Calculated properties

Task: estimate the DFT (PBEsol) result for Y3GaP4 (Pm-3m, cubic) (keeping the Y3InP4 lattice) (remark: doubtful).
Answer: average DOS within approximately ±0.2 eV of the Fermi level 0.298 states/eV per atom

Q: What does DFT (PBE) give for NiSi (Pmmn, orthorhombic) (under uniaxial strain of +2.4% in the [010] direction)?
A: The average DOS within approximately ±0.2 eV of the Fermi level is 0.284 states/eV per atom, the average band velocity magnitude at EF is 5.596 10⁵ m/s, the total energy per atom referenced to zero strain is 1.161 meV per atom and the uniaxial stress σ (positive in tension) is 1.496 GPa.

Task: estimate the PET-OMat-S (machine-learned potential) result for ordered Hf0.5Zr0.5N (P-6m2, hexagonal).
Answer: V/N 11.9 Å3/atom

Task: estimate the DFT-LDA result for ordered Si0.375Ge0.625 (P-43m, cubic) (-0.5% equibiaxial strain in (001)).
Answer: lowest zone-center optical phonon frequency (negative if imaginary) 88.05 1/cm

Task: estimate the WC result for ilmenite-type LiNbO3 (R-3, rhombohedral) (under an applied pressure of 12 GPa).
Answer: V/N 9.9 Å3/atom
As measured, LiNbO3 (R-3) at ambient pressure has a volume of 11.26 Å³/atom (diffraction).

Task: estimate the PBE+D3(BJ) result for Hg2PbP2 (P-4m2, tetragonal).
Answer: average DOS within approximately ±0.2 eV of the Fermi level 0.468 states/eV per atom

Task: estimate the r²SCAN+D3(BJ) result for Zn3Sb2 (Pn-3m, cubic) (remark: doubtful).
Answer: average DOS within approximately ±0.2 eV of the Fermi level 0.192 states/eV per atom

Task: estimate the DFT (PBE) result for LaIrIn5 (P4/mmm) (+1.6% biaxial strain in the (001) plane, other dimensions held).
Answer: average DOS within approximately ±0.2 eV of the Fermi level 0.340 states/eV per atom, total energy per atom referenced to zero strain 6.187 meV per atom and average in-plane normal stress (+ tensile, − compressive) 2.382 GPa

Task: estimate the DFT (PBEsol) result for Cd3SSe2 (I-4m2) (remark: without LO-TO splitting).
Answer: highest Γ-point phonon frequency 258 1/cm

Q: What does DFT (PBE) give for a sheet of Mo2VS4Se2 (remark: doubtful)?
A: The E_vac − EF is 5.42 eV.

Task: estimate the MACE-MPA-0 (machine-learned potential) result for MnPdPt2 (P4mm, tetragonal).
Answer: G_Hill 63.51 GPa, Hill Young's modulus EH 171.3 GPa, elastic stiffness coefficient c11 279.6 GPa, elastic stiffness coefficient c12 112.2 GPa, elastic stiffness coefficient c13 169.5 GPa and elastic stiffness coefficient c33 242.7 GPa

Q: What does PBEsol+D3 give for ordered Cd0.5Hg0.5Te (P3m1, trigonal) (under uniaxial strain of -3% in the [11-20] direction)?
A: The lowest zone-center optical phonon frequency (negative if imaginary) is 19.41 1/cm.

Task: estimate the DFT (PBE) result for GaNbCGe (R3m) (on the lattice of GaVCGe).
Answer: average DOS within approximately ±0.2 eV of the Fermi level 0.412 states/eV per atom and average band velocity magnitude at EF 6.547 10⁵ m/s

Task: estimate the DFT-LDA result for Hg11Ga4P4Cl16 (C2/m, monoclinic) (uniaxial [001] strain of +2%, laterally clamped).
Answer: CBM effective mass 0.39 m_e

Q: What does DFT (PBEsol) give for Pb3C2Ge (P3m1, trigonal)?
A: The formation enthalpy is 1.19 eV/atom.

Q: What does DFT (PBE) give for CoCuGa6 (P-6m2)?
A: The theoretical energy band gap is 0.00 eV.

Task: estimate the DFT (PBEsol) result for B1 BaSe (under uniaxial strain of +3.6% in the [111] direction).
Answer: lattice parameter along the a axis 6.579 Å, D_calc 5.053 g/cc, nearest-neighbor distance averaged over all atoms 3.289 Å, shortest Ba–neighbor distance in the first coordination shell 3.289 Å, largest Ba–ligand distance in the first coordination shell 3.289 Å and mean transverse strain ε_trans -1.142 %
Measurements on unstrained BaSe (B1, Fm-3m) find a density of 5.02 g/cm³. Measurements on unstrained BaSe (rock-salt, Fm-3m) find a = 6.62 Å.

Task: estimate the revPBE result for Ni7Ru (Fm-3m, cubic) (remark: doubtful).
Answer: magnetic moment 0.52 μB/atom

Task: estimate the DFT-LDA result for VReS4 (P-3m1, trigonal) (+0.5% equibiaxial strain in (0001)).
Answer: average DOS within approximately ±0.4 eV of the Fermi level 0.773 states/eV per atom and largest single-site spin moment (m_max) 0.001 μB

Q: What does DFT-LDA give for L11 CoPt (R-3m)?
A: The average DOS within approximately ±0.2 eV of the Fermi level is 1.064 states/eV per atom, the average band velocity magnitude at EF is 3.952 10⁵ m/s, the spin polarization near EF is -61.33 % and the largest single-site spin moment (m_max) is 1.819 μB.
In the lab, CoPt (P4/mmm) shows an ordered moment of 1.7 μB (powder, for Co, neutron diffraction).

Task: estimate the DFT (PBE) result for rhombohedral Sb (under an applied pressure of 1.5 GPa).
Answer: V/N 31.1 Å3/atom
In experiments on Sb (R-3m) at ambient pressure, the volume is 30.14 Å³/atom (diffraction).

Q: What does DFT-LDA give for InSbSe3 (R3m, rhombohedral) (-1.5% equibiaxial strain in (0001))?
A: The theoretical energy band gap is 0.24 eV.
In experiments on unstrained InSbSe3 (Pnma), the band gap is 0.92 eV (optical measurement).

Task: estimate the PET-OMat-S (machine-learned potential) result for ZnSiN2 (P3m1, trigonal) (-1.2% equibiaxial strain in (0001)).
Answer: lowest zone-center optical phonon frequency (negative if imaginary) 156.5 1/cm

Q: What does PET-MAD-S 1.6 (machine-learned potential) give for PbAl7 (R-3m, rhombohedral)?
A: The V/N is 18.4 Å3/atom.